Calculated properties

Fe$_2$CoMn in P4/mmm, tetragonal | MACE-MPA-0 (machine-learned potential) | volume per atom 11.3 A^3/atom
Fe$_4$Co$_3$ in R3, rhombohedral, 10 GPa | MEAM (force field) | volume per atom 11.1 A^3/atom
TaNb$_5$N$_6$ in P$\bar{6}$2m, hexagonal | PBEsol | volume per atom 10.4 A^3/atom
Mn4LaSrO7 in P21, no. 4 | PBE+U | volume per atom 15.1 A^3/atom
TiVW$_2$N$_2$ in C222$_1$, orthorhombic | LDA | volume per atom 11.2 A^3/atom
Al$_2$PSb in R3m, rhombohedral, 8 GPa | r2SCAN | volume per atom 22.5 A^3/atom
B2 MgTl | WC | volume per atom 24.3 A^3/atom; vs lab value: volume 23.88 Å³/atom (diffraction)
defect chalcopyrite cadmium gallium telluride, uniaxially strained by -1.5% along [001] | SevenNet-0 (machine-learned potential) | volume per atom 33.5 A^3/atom; vs lab value: unstrained CdGa2Te4 (I-4): volume 31.32 Å³/atom (diffraction)